DFT results

Q: What does GGA-PBEsol give for rutile-type IrO2 (+2.4% biaxial strain parallel to (001))?
A: The ρ_ab (phonon-limited, 300 K) is 8.141 μΩ·cm, the phonon-limited resistivity along the c axis at 300 K is 14.22 μΩ·cm, the λ_ep is 0.168 and the electronic mean free path at T = 300 K is 13.92 nm.
Experiment gives unstrained IrO2 (rutile, P42/mnm) a resistivity of 28 μΩ cm (single crystal, in the basal plane, 300 K, resistivity) and a resistivity of 49 μΩ cm (single crystal, along c, 300 K, resistivity).

Q: What does DFT-LDA give for ZrTiN2 [R-3m]?
A: The average DOS within approximately ±0.2 eV of the Fermi level is 0.377 states/eV per atom and the Fermi-surface average of v_F is 6.991 10⁵ m/s.